Computed values

r2SCANh run on As2 O1 Sr4 [I4/mmm, tetragonal] finished: theoretical lowest direct band-gap energy E_dir = 2.128 eV
PBE+D3(BJ) run on molybdenum sulfide selenide [P-3m1, trigonal] finished: hole conductivity effective mass (directional harmonic mean) = 0.788 m_0
SevenNet-l3i5+D3(BJ) (machine-learned potential) run on lithium niobate [C2/m, monoclinic] finished: ΔE relative to R-3 = 43.72 meV atom⁻¹
PBEsol run on Ge3 Si5 [Amm2, orthorhombic] finished: lowest optical phonon frequency at Γ (imaginary shown as negative) = 65.64 1/cm
PBE run on Co3 Ge2 Si1 W3 [P-6, hexagonal] (remark: doubtful: it includes the strain energy of another functional's geometry) finished: formation enthalpy = -0.1 eV/atom
PBEsol run on wurtzite aluminum phosphide [P63mc, hexagonal] (remark: without LO-TO splitting) finished: highest Γ-point phonon frequency = 433 1/cm
SevenNet-0 (machine-learned potential) run on Co3 Ge2 Si1 Zr3 [P-6, hexagonal] finished: formation enthalpy = -0.7 eV/atom
SevenNet-l3i5 (machine-learned potential) run on Ni2AlSe2 [I4/mmm] finished: V/N = 17 Å^3/atom
PBEsol run on germanium-I finished: empirical Vickers hardness estimate = 7.205 GPa, longitudinal sound velocity v_l (polycrystalline) = 4.976 km/s, S-wave velocity of the polycrystalline material = 3.006 km/s, elastic Debye temperature θ_D = 348.7 K; vs measured: microindentation hardness 7.644 GPa, longitudinal speed of sound 5.5 km/s (single crystal), transverse speed of sound 3.1 km/s (293 K), Debye temperature 370 K (diamond)
LDA run on IrNiGeSi [Pmc21], +3.6% uniaxial strain along [001], other dimensions held (remark: doubtful) finished: total energy per atom referenced to zero strain = 18.41 meV atom⁻¹
PBE run on Hf1 O8 Ti1 Zr2 [Cm, monoclinic], uniaxially strained by +0.75% along [100] finished: V/N = 14 Å^3/atom
revPBE run on Se3 Te1 Ti1 W1, sheet, under an in-plane biaxial strain of -1.5% finished: mean density of states in a window of roughly ±0.2 eV centred on E_F = 0.541 states/eV per atom
PBE+D3(BJ) run on hcp zinc, pressure: 6 GPa finished: mean density of states in a window of roughly ±0.2 eV centred on E_F = 0.172 states/eV per atom, ⟨v_F⟩ = 14.74 10⁵ m/s
PBE run on S8 Sn1 Ti2 W1 [C2/m, monoclinic], under uniaxial strain of +2% in the [001] direction, other dimensions fixed finished: average nearest-neighbor distance ⟨d_NN⟩ = 2.442 Å, minimum distance from Ti to its nearest neighbors = 2.429 Å, distance from Ti to its farthest first-shell neighbor = 2.458 Å
HSE06@PBE run on β-germanium nitride, under uniaxial strain of -2.25% in the [1-100] direction, other dimensions fixed finished: theoretical energy gap = 3.9 eV
PBEsol run on Si4C3Ge [Cm], -3% uniaxial strain along [100] finished: a = 11.95 Å, unit-cell parameter b = 3.214 Å, unit-cell edge length c = 5.746 Å, volumetric mass density = 3.704 g cm⁻³, average nearest-neighbor distance ⟨d_NN⟩ = 1.944 Å, minimum distance from Si to its nearest neighbors = 1.872 Å
PBE0 run on Pt1 S4 Sn1 [P-3m1, trigonal], +1.5% (0001) biaxial strain finished: theoretical lowest direct band-gap energy E_dir = 2.614 eV
MS2 run on Cu3 Ga1 O3 [R32, rhombohedral] finished: theoretical energy gap = 0.0 eV
PBEsol run on La2 Ni7 [R-3m, rhombohedral], -2% (0001) biaxial strain finished: mean density of states in a window of roughly ±0.4 eV centred on E_F = 0.894 states/eV per atom, total energy per atom referenced to zero strain = 9.223 meV atom⁻¹, avg. in-plane stress (+ = tension) = -5.249 GPa
PET-MAD-S 1.6 (machine-learned potential) run on Ga2 Li2 S1 Se3 [Cm, monoclinic], +1% (001) biaxial strain finished: total energy per atom referenced to zero strain = 0.827 meV atom⁻¹, avg. in-plane stress (+ = tension) = 0.569 GPa
PBEsol run on Hf1 N3 Nb1 Ti1 [I4mm, tetragonal], -1.5% (110) biaxial strain finished: mean density of states in a window of roughly ±0.2 eV centred on E_F = 0.380 states/eV per atom, total energy per atom referenced to zero strain = 10.70 meV atom⁻¹, avg. in-plane stress (+ = tension) = -11.23 GPa
HSE06 run on S1 Se1 W1 [P-6m2, hexagonal], -1% (0001) biaxial strain finished: theoretical energy gap = 1.4 eV; vs measured: S1 Se1 W1 (P3m1): optical gap 1.84 eV (film, 1 layer, photoluminescence band centre)
SevenNet-0 (machine-learned potential) run on Ge1 O8 Zr3 [Cm, monoclinic] finished: formation enthalpy = -2.9 eV/atom
MACE-MPA-0 (machine-learned potential) run on O1 S1 Ti1 [Cmmm, orthorhombic] finished: formation enthalpy = -2.1 eV/atom